compound & symmetry & method & result & expt. \\
\hline
Cs2ZnSiS4 & Fddd & r²SCAN+rVV10 shifted to the HSE06 gap & long-wavelength refractive index 1.96; high-frequency relative permittivity 3.82; real part of the complex refractive index at 589 nm 2.01; birefringence in the long-wavelength limit 0.099; birefringence at 589 nm 0.110; Abbe no. 27 & - \\
RbTlMoO4 & P21/m & r²SCAN shifted to the HSE06 gap & long-wavelength refractive index 1.95; high-frequency relative permittivity 3.79; real part of the complex refractive index at 589 nm 2.00; birefringence in the long-wavelength limit 0.036; birefringence at 589 nm 0.041; Abbe no. 22 & - \\
alpha-La2W2O9 & - & r²SCAN shifted to the HSE06 gap & long-wavelength refractive index 2.13; high-frequency relative permittivity 4.55; real part of the complex refractive index at 589 nm 2.19; birefringence in the long-wavelength limit 0.133; birefringence at 589 nm 0.154; Abbe no. 30 & - \\
RbBeUS4 & P21/m & r²SCAN shifted to the HSE06 gap & long-wavelength refractive index 2.83; high-frequency relative permittivity 8.00; real part of the complex refractive index at 589 nm 2.93; birefringence in the long-wavelength limit 0.696; birefringence at 589 nm 0.658; threshold energy for direct absorption of 1 per micrometer 1.01 eV & - \\
CaVO2(PO4) & P21/c & r²SCAN shifted to the HSE06 gap & long-wavelength refractive index 1.95; high-frequency relative permittivity 3.81; real part of the complex refractive index at 589 nm 2.01; birefringence in the long-wavelength limit 0.137; birefringence at 589 nm 0.153; Abbe no. 22 & - \\
CuMg30TiO32 & P4/mmm & r²SCAN+U shifted to the HSE06 gap & long-wavelength refractive index 1.70; high-frequency relative permittivity 2.88; real part of the complex refractive index at 589 nm 1.71; birefringence in the long-wavelength limit 0.034; birefringence at 589 nm 0.041; Abbe no. 58 & - \\
antimony tritelluride (Sb2Te3) & C2/m & r²SCAN+rVV10 shifted to the HSE06 gap & long-wavelength refractive index 5.14; high-frequency relative permittivity 26.4; real part of the complex refractive index at 589 nm 5.20; birefringence in the long-wavelength limit 1.199; birefringence at 589 nm 3.172; threshold energy for direct absorption of 1 per micrometer 0.70 eV & Sb2Te3 (R-3m): electronic permittivity 32.5 (along c); Sb2Te3 (trigonal, R-3m): refractive index 9 \\
AgHg2O2(NO3) & Pnma & r²SCAN+rVV10 shifted to the HSE06 gap & long-wavelength refractive index 2.14; high-frequency relative permittivity 4.57; real part of the complex refractive index at 589 nm 2.28; birefringence in the long-wavelength limit 0.235; birefringence at 589 nm 0.195; threshold energy for direct absorption of 1 per micrometer 2.24 eV & - \\
C20H12Br2N2 & P-1 & r²SCAN+rVV10 shifted to the HSE06 gap & long-wavelength refractive index 1.94; high-frequency relative permittivity 3.75; real part of the complex refractive index at 589 nm 2.04; birefringence in the long-wavelength limit 0.530; birefringence at 589 nm 0.674; Abbe no. 10 & - \\
strontium tellurate (SrTeO4) & Pbcn & r²SCAN shifted to the HSE06 gap & long-wavelength refractive index 1.77; high-frequency relative permittivity 3.13; real part of the complex refractive index at 589 nm 1.79; birefringence in the long-wavelength limit 0.040; birefringence at 589 nm 0.044; Abbe no. 42 & - \\
Y2MnSbO7 & Imma & r²SCAN+U shifted to the HSE06 gap & long-wavelength refractive index 2.01; high-frequency relative permittivity 4.06; real part of the complex refractive index at 589 nm 2.08; birefringence in the long-wavelength limit 0.126; birefringence at 589 nm 0.140; threshold energy for direct absorption of 1 per micrometer 2.53 eV & - \\
K3La2InS6 & C2/m & r²SCAN+rVV10 shifted to the HSE06 gap & long-wavelength refractive index 2.21; high-frequency relative permittivity 4.86; real part of the complex refractive index at 589 nm 2.33; birefringence in the long-wavelength limit 0.129; birefringence at 589 nm 0.182; Abbe no. 11 & - \\